{"compound": "Ni2WTi", "space_group": "P4/mmm", "method": "MACE-MPA-0 (machine-learned potential)", "remark": "without LO-TO splitting", "highest-frequency Γ mode without LO–TO splitting [cm^-1]": 187}
{"compound": "SnIn3", "space_group": "I4/mmm", "method": "PET-OMat-S (machine-learned potential)", "remark": "without LO-TO splitting", "highest-frequency Γ mode without LO–TO splitting [cm^-1]": 100}
{"compound": "LaSc", "space_group": "P4/mmm", "system": "+2% biaxial strain in the (001) plane", "method": "PET-OMat-S (machine-learned potential)", "remark": "without LO-TO splitting", "highest-frequency Γ mode without LO–TO splitting [cm^-1]": 156}
{"compound": "tetragonal platinum monosulfide", "system": "+1.5% biaxial strain in the (001) plane, other dimensions held", "method": "PET-MAD-S 1.6 (machine-learned potential)", "remark": "without LO-TO splitting", "highest-frequency Γ mode without LO–TO splitting [cm^-1]": 461}
{"compound": "NbW2C3", "space_group": "P-3m1", "method": "SevenNet-0 (machine-learned potential)", "remark": "doubtful: it relaxed to a cell whose proportions differ from the given one's by over 8%; without LO-TO splitting", "highest-frequency Γ mode without LO–TO splitting [cm^-1]": 587}
{"compound": "ordered Cs3P0.5As0.5", "space_group": "P-6m2", "method": "PET-OMat-S (machine-learned potential)", "remark": "without LO-TO splitting", "highest-frequency Γ mode without LO–TO splitting [cm^-1]": 114}
{"compound": "ordered Si0.5Ge0.5", "space_group": "P-6m2", "system": "+1% uniaxial strain along [11-20]", "method": "GFN1-xTB (tight binding)", "remark": "without LO-TO splitting", "highest-frequency Γ mode without LO–TO splitting [cm^-1]": 378, "measured": "Si0.5Ge0.5 (diamond-type random alloy, Fd-3m): highest zone-centre phonon 490 cm⁻¹ (film, 300 K, Raman scattering)"}
{"compound": "WC-type molybdenum phosphide", "system": "at 5 GPa", "method": "DFT (LDA)", "remark": "without LO-TO splitting", "highest-frequency Γ mode without LO–TO splitting [cm^-1]": 434, "measured": "MoP (P-6m2) at ambient pressure: highest zone-centre phonon 409 cm⁻¹ (single crystal, Raman at room temperature)"}
{"compound": "ordered In0.5Ga0.5P0.5As0.5", "space_group": "P3m1", "system": "+2.25% uniaxial strain along [0001]", "method": "DFT-PBE", "remark": "without LO-TO splitting", "highest-frequency Γ mode without LO–TO splitting [cm^-1]": 314}
{"compound": "ordered Sc0.5In0.5N", "space_group": "R-3m", "system": "+2% biaxial strain in the (10-10) plane", "method": "DFT-PBEsol", "remark": "without LO-TO splitting", "highest-frequency Γ mode without LO–TO splitting [cm^-1]": 558}
{"compound": "zinc germanium nitride", "space_group": "P3m1", "system": "on the lattice of ZnSiN2", "method": "PBE+D3", "remark": "without LO-TO splitting", "highest-frequency Γ mode without LO–TO splitting [cm^-1]": 834, "measured": "unstrained ZnGeN2 (Pna21): highest zone-centre phonon 785.9 cm⁻¹ (single crystal, polarized micro-Raman)"}
{"compound": "AuKSeO6", "space_group": "P312", "method": "DFT-PBE", "remark": "without LO-TO splitting", "highest-frequency Γ mode without LO–TO splitting [cm^-1]": 636}
{"compound": "ordered ZnS0.4Se0.4Te0.2", "space_group": "I-4m2", "method": "DFT (LDA)", "remark": "without LO-TO splitting", "highest-frequency Γ mode without LO–TO splitting [cm^-1]": 313}
{"compound": "AlGa2As3", "space_group": "Imm2", "system": "+2% biaxial strain in the (001) plane, other dimensions held", "method": "GFN1-xTB (tight binding)", "remark": "without LO-TO splitting", "highest-frequency Γ mode without LO–TO splitting [cm^-1]": 301}
{"compound": "AlY2ScO6", "space_group": "R3", "method": "MACE-MPA-0 (machine-learned potential)", "remark": "without LO-TO splitting", "highest-frequency Γ mode without LO–TO splitting [cm^-1]": 621}
{"compound": "TlBiI4", "space_group": "Cmmm", "method": "PET-OMAD-S (machine-learned potential)", "remark": "without LO-TO splitting", "highest-frequency Γ mode without LO–TO splitting [cm^-1]": 118}
{"compound": "CsRbO", "space_group": "F-43m", "method": "SevenNet-l3i5 (machine-learned potential)", "remark": "without LO-TO splitting", "highest-frequency Γ mode without LO–TO splitting [cm^-1]": 130}
{"compound": "ordered PbSe0.5Te0.5", "space_group": "P4mm", "system": "+1% uniaxial strain along [001], other dimensions held", "method": "GFN1-xTB (tight binding)", "remark": "without LO-TO splitting", "highest-frequency Γ mode without LO–TO splitting [cm^-1]": 154}
{"compound": "antifluorite disodium oxide", "system": "-1.2% uniaxial strain along [111]", "method": "DFT (LDA)", "remark": "without LO-TO splitting", "highest-frequency Γ mode without LO–TO splitting [cm^-1]": 323}
{"compound": "Al5Tl2", "space_group": "C2/m", "method": "PET-OMAD-S (machine-learned potential)", "remark": "without LO-TO splitting", "highest-frequency Γ mode without LO–TO splitting [cm^-1]": 340}
{"compound": "tetragonal barium titanium oxide", "space_group": "P4mm", "system": "-1.5% biaxial strain in the (100) plane", "method": "DFT-PBEsol", "remark": "without LO-TO splitting", "highest-frequency Γ mode without LO–TO splitting [cm^-1]": 504, "measured": "unstrained BaTiO3 (P4mm): highest zone-centre phonon 515 cm⁻¹ (single crystal, Raman)"}
{"compound": "TaPdGe", "space_group": "P4/nmm", "method": "PET-MAD-S 1.6 (machine-learned potential)", "remark": "without LO-TO splitting", "highest-frequency Γ mode without LO–TO splitting [cm^-1]": 234}
{"compound": "ZnCs4Cl6", "space_group": "Im-3m", "method": "DFT-PBE", "remark": "without LO-TO splitting", "highest-frequency Γ mode without LO–TO splitting [cm^-1]": 200}
{"compound": "YLuO3", "space_group": "P3m1", "method": "MACE-MPA-0+D3(BJ) (machine-learned potential)", "remark": "without LO-TO splitting", "highest-frequency Γ mode without LO–TO splitting [cm^-1]": 504}